Computed values

MgInAlO4 (space group R3m) by DFT-PBEsol -> ε_s 9
3R-CuAlO2 by DFT-PBEsol -> ε_s 10 [experiment: static permittivity = 5.5 (single crystal, along c, polarized infrared reflectance)]
alpha-Ga2O3 (space group No. 167), +2.4% biaxial strain in the (0001) plane, other dimensions held by DFT-r2SCAN -> ε_s 17 [experiment: Ga2O3 (alpha, corundum, R-3c): static permittivity = 12.14 (film, in the basal plane, 300 K, infrared ellipsometry with LST relation)]
Ca2H3PO6 (space group P-62m) by DFT-PBEsol (remark: doubtful) -> ε_s 14